DFT results

| compound | space group | theory | volume [Å³/atom] | measured |
|---|---|---|---|---|
| KVO3 | Pbcm | r2SCAN+rVV10 | 15.2 | volume = 15.87 Å³/atom (diffraction) |
| PtGa2SiS6 | P21/c | r2SCAN+rVV10 | 20.7 | - |
| Mn2WO5 | C2/m | r2SCAN+U | 12.9 | - |
| CuMn3O4 | C2/m, monoclinic | r2SCAN+U | 12.6 | - |
| SiSe | C2/m, monoclinic | r2SCAN+rVV10 | 26.3 | - |
| GeW2O6 | Pmc21 | DFT-r2SCAN | 13.0 | - |
| ordered Cs0.5Rb0.5TlFeCrVO9P | P21/m, monoclinic | r2SCAN+U | 15.0 | - |
| La6VN | P21/m | DFT-r2SCAN | 31.0 | - |
| Y2NbO5 | C2/m, monoclinic | DFT-r2SCAN | 13.6 | - |
| orthorhombic Y2TiO5 | Pnma, orthorhombic | r2SCAN+rVV10 | 12.8 | - |
| ZrNb2O5 | R-3, rhombohedral | DFT-r2SCAN | 13.6 | - |
| Co3RhSi2 | P4/nmm, tetragonal | DFT-r2SCAN | 11.7 | - |
| SrCo2NbN3 | Cmcm | DFT-r2SCAN | 14.8 | - |
| W7Ge3 | P4/nmm, tetragonal | DFT-r2SCAN | 15.5 | - |
| Fe3NS2 | P1, triclinic | DFT-r2SCAN | 15.5 | - |
| Ni2ScNbO6 | R32 | r2SCAN+U | 10.9 | - |